## Ru2TiSi (Fm-3m)
r²SCAN0 results
a-axis lattice constant: 5.917 Å
measured: a = 5.96 Å (L2_1, powder, XRD Rietveld refinement)

## SrFe2As2 (I4/mmm)
r²SCAN+D4 results
a-axis lattice constant: 3.958 Å
cell parameter along the c axis: 12.589 Å
measured: a = 3.92, c = 12.36 Å (tetragonal, 298 K)

## nantokite (copper(I) chloride)
PBE results
a-axis lattice constant: 5.423 Å
measured: a = 5.416 Å (nantokite)

## titanium oxybromide (Pmmn)
PBE results
remark: it relaxed far from the starting structure
formation energy per atom: -2.14 eV/atom

## chalcopyrite-type zinc tin phosphide
r²SCAN+D3 results
formation energy per atom: -0.27 eV/atom
measured: formation enthalpy = -86.6 kJ/mol, or -0.224 eV/atom

## orthorhombic chromium monoboride
BEEF-vdW results
a-axis lattice constant: 2.928 Å
unit-cell edge length b: 7.849 Å
cell parameter along the c axis: 2.916 Å
measured: a = 2.969, b = 7.858, c = 2.932 Å (diffraction, on the paper's own axes)

## 2H-MoSe2 (P63/mmc)
r2SCAN results
a-axis lattice constant: 3.323 Å
cell parameter along the c axis: 13.624 Å
measured: a = 3.292, c = 12.936 Å (X-ray diffraction)

## terbium iron garnet (Ia-3d)
B3LYP results
bulk modulus: 157 GPa

## 1T-titanium ditelluride
HSE06 results
formation energy per atom: -0.83 eV/atom
measured: formation enthalpy = -50.9 kcal/mol

## zinc-blende magnesium sulfide
HSE06 results
computed Eg: 4.53 eV

## Sr(OH)2 (Pnma)
PBEsol results
computed Eg: 4.13 eV

## 1T-platinum disulfide (P-3m1)
HSE06+D3 results
remark: the highest polar mode's
TO phonon frequency at Γ: 352 cm⁻¹